Computed values

We ran r²SCAN+rVV10 on Ge3Te4 (space group R-3m) and found that its E_f is -0.03 eV/atom. When Rb16Li8Al8H47F (space group P1) is calculated with r²SCANh, the E_f is -0.43 eV/atom. We ran r²SCAN+rVV10 on SbSc2Y (space group Cmcm) and found that its E_f is -0.76 eV/atom. We ran DFT-r2SCAN on CoPd2 (space group Immm) and found that its E_f is 0.01 eV/atom. We ran DFT-r2SCAN on Fe3O7Yb2 (space group P63/mmc) and found that its E_f is -2.39 eV/atom. When NaAlTe2 (space group I4/mcm) is calculated with r²SCANh, the E_f is -0.86 eV/atom. We ran revTPSS on Ho3Co4Ga4 (space group I-43m) and found that its E_f is -0.47 eV/atom. We ran r²SCANh on Bi11O48PSc12 (space group C2) and found that its E_f is -2.17 eV/atom. We ran DFT-r2SCAN on CoHfZn (space group Imma) and found that its E_f is -0.23 eV/atom. We ran optB86b-vdW on rhombohedral neodymium oxide fluoride and found that its E_f is -3.94 eV/atom. Experimentally, NdOF (R-3m) has a formation enthalpy of -1202 kJ/mol, or -4.152 eV/atom (powder, 298 K, oxide melt drop solution calorimetry). When AlCuHg2Te4 (space group I-42m) is calculated with r²SCAN+rVV10, the E_f is -0.27 eV/atom. When β-lithium beryllium silicate is calculated with DFT-HSE06, the E_f is -2.73 eV/atom. We ran r²SCAN+rVV10 on ordered HgSe0.5S0.5 (space group P-4m2) and found that its E_f is -0.21 eV/atom. When AlFeHf (space group Cmcm) is calculated with DFT-r2SCAN, the E_f is -0.39 eV/atom. We ran r²SCAN+U on ordered Ba0.75Sr0.25CrP2O8 (space group C2/m) and found that its E_f is -2.67 eV/atom. When O4PbTi (space group I41md) is calculated with r²SCAN+rVV10, the E_f is -2.13 eV/atom.